Calculations on Sc7Ru2Te2 [Imm2] with r2SCAN yield an average volume per atom of 22 Å3/atom. In experiments on Ca2 O4 Si1 (P21/c), the volume is 12.33 Å³/atom (diffraction). Calculations on Ca2 O4 Si1 [Fd-3m] with HSE06 yield an average volume per atom of 12 Å3/atom.